[r2SCAN+rVV10] K2Se2 [Cmce]: volume = 33 Å³/atom
[r²SCAN] LiFeSi [Pmmn], spin-unpolarized: volume = 13 Å³/atom
[r2SCAN+U] Ni3UO6 [R3]: volume = 11 Å³/atom
[r²SCAN] Sr2PtTl4In4 [P4/mmm]: volume = 27 Å³/atom
[r²SCAN] ThPa3Co4Sn4 [C2], spin-unpolarized: volume = 22 Å³/atom
[r²SCAN] BaNbO2N [Pmc21]: volume = 14 Å³/atom
[r²SCAN] KLi2ThP2 [R-3m]: volume = 25 Å³/atom
[r2SCAN+rVV10] ZrCl2 [C2/m]: volume = 22 Å³/atom [expt.: ZrCl2 (R3m): volume = 21.33 Å³/atom (diffraction)]